Computed values

Calculations on body-centered cubic Na with DFT-PBE yield a C33 of 8.8 GPa, a C44 of 6.2 GPa and a C66 of 6.2 GPa. Experiment gives it a C44 of 4.3 GPa (single crystal, 298 K).
Calculations on Ce₇Ni₃ (P6₃mc) with BLYP yield a C33 of 59.1 GPa, a C44 of 16.2 GPa and a C66 of 15.6 GPa.
Calculations on rhombohedral B₄C with r²SCAN+D3 yield a C33 of 551 GPa, a C44 of 156 GPa and a C66 of 206 GPa.
With LAK, we obtain for zircon-type TmPO₄ a C33 of 398 GPa, a C44 of 84.8 GPa and a C66 of 22.7 GPa. Measurements on it find a C44 of 67 GPa (zircon, earlier measurement) and a C66 of 16 GPa (zircon, earlier measurement).
Calculations on zinc-blende CuI with LAK yield a C33 of 51.0 GPa, a C44 of 18.4 GPa and a C66 of 18.4 GPa. Experiment gives it a C44 of 18.2 GPa (sphalerite).
Calculations on cubic RbCaF₃ with r²SCAN+D3 yield a C33 of 126 GPa, a C44 of 21.0 GPa and a C66 of 21.0 GPa.
With revTPSS, we obtain for Tl2SeO4 (Pnma) (remark: it relaxed far from the starting structure) a C33 of 28.2 GPa, a C44 of 5.3 GPa and a C66 of 6.4 GPa.
With revPBE+D3, we obtain for B2 MgAg (Pm3̄m) a C33 of 99.5 GPa, a C44 of 64.8 GPa and a C66 of 64.8 GPa. In the lab, MgAg (Pm-3m) shows a C44 of 47.55 GPa (beta', single crystal, 300 K).
With DFT (r2SCAN), we obtain for TiOCl (Pmmn) a C33 of 15.6 GPa, a C44 of 6.0 GPa and a C66 of 48.3 GPa.
Calculations on crocoite (PbCrO₄) with r²SCAN+D3 (remark: D3 may have made this false) yield a C33 of 80.0 GPa, a C44 of 27.4 GPa and a C66 of 17.9 GPa.
With revPBE, we obtain for H-phase Ti₂AlC a C33 of 262 GPa, a C44 of 106 GPa and a C66 of 118 GPa.
With MS2, we obtain for gamma-Ge₃N₄ a C33 of 403 GPa, a C44 of 239 GPa and a C66 of 239 GPa.
With r²SCAN+D3, we obtain for layered perovskite Sr2RuO4 (I4/mmm) a C33 of 261 GPa, a C44 of 65.1 GPa and a C66 of 59.6 GPa. When it is measured, the C33 is 257.2 GPa (tetragonal layered perovskite, single crystal, 4 K, resonant ultrasound spectroscopy), the C44 is 65.7 GPa (300 K, resonant ultrasound spectroscopy) and the C66 is 65.5 GPa (tetragonal layered perovskite, single crystal, 4 K, resonant ultrasound spectroscopy).
Calculations on Bi₂MnTe₄ (R3̄m) with revTPSS yield a C33 of 27.1 GPa, a C44 of 16.3 GPa and a C66 of 21.0 GPa.
Calculations on CsCl-type TlCl with vdW-DF3-opt2 yield a C33 of 47.2 GPa, a C44 of 10.9 GPa and a C66 of 10.9 GPa. As measured, it has a C44 of 7.6 GPa (single crystal).
Calculations on cubanite (CuFe₂S₃) with vdW-DF2 yield a C33 of 90.6 GPa, a C44 of 24.0 GPa and a C66 of 16.9 GPa.
Calculations on L12 ScAl3 (Pm-3m) with revPBE+D3 yield a C33 of 206 GPa, a C44 of 89.5 GPa and a C66 of 89.5 GPa.
With DFT (r2SCAN), we obtain for perovskite KZnF3 (Pm-3m) a C33 of 148 GPa, a C44 of 37.1 GPa and a C66 of 37.1 GPa. In experiments on KZnF3 (Pm-3m), the C44 is 38.1 GPa.
With BEEF-vdW, we obtain for spinel ZnFe₂O₄ a C33 of 203 GPa, a C44 of 78.0 GPa and a C66 of 78.0 GPa. Experiment gives ZnFe2O4 (Fd-3m) a C44 of 75.9 GPa (single crystal, 0 K, ultrasound velocity).
Calculations on BeAl2O4 (Pnma) with optB86b-vdW yield a C33 of 498 GPa, a C44 of 139 GPa and a C66 of 139 GPa.
With optB88-vdW, we obtain for LaPdBi (F4̄3m) a C33 of 125 GPa, a C44 of 27.2 GPa and a C66 of 27.2 GPa.
With r²SCAN+D3, we obtain for Ca3Al2Si3O12 (Ia-3d) a C33 of 334 GPa, a C44 of 106 GPa and a C66 of 106 GPa. Experiment gives it a C44 of 104.6 GPa (grossular, garnet, single crystal, 298 K, 99 mol% grossular).
Calculations on half-Heusler TiNiSn (F4̄3m) with rev-vdW-DF2 yield a C33 of 228 GPa, a C44 of 67.0 GPa and a C66 of 67.0 GPa.
With PBE+D3, we obtain for Pb₃Bi₂S₆ (Cmcm) a C33 of 93.4 GPa, a C44 of 2.9 GPa and a C66 of 40.3 GPa.